Compound; Space group; Functional; Result; lab value
Al(SCN)Cl2; Pm; r2SCAN; electronic permittivity 3.11; -
AlPO4; I-43d; r2SCAN; electronic permittivity 2.14; AlPO4 (P3221): electronic permittivity = 2.32 (in the basal plane, optical value quoted from Weber's handbook)
Ca8Si19O40F12; P2; r2SCAN; "electronic permittivity 2.34; lowest optical vibration at Γ 30 cm⁻¹; highest vibration at Γ, with the longitudinal shift 1229 cm⁻¹"; -
CaNbVO6; Cm; r2SCAN; electronic permittivity 4.45; -